Simulation summary

Within PBEsol, α-PbO2-type SnO2 in Pbcn (+1.8% shear strain between [010] and [100]) (remark: without LO-TO splitting) is found to have a highest phonon wavenumber at q = 0 (without LO–TO splitting) of 714 1/cm. As measured, unstrained SnO2 (P42/mnm) has a highest zone-centre phonon of 781 cm⁻¹ (Raman).

Within PBEsol+U, hexagonal AgCuGa2O4 in P-6m2, no. 187 (at 3 gigapascals) (remark: without LO-TO splitting) is found to have a highest phonon wavenumber at q = 0 (without LO–TO splitting) of 734 1/cm.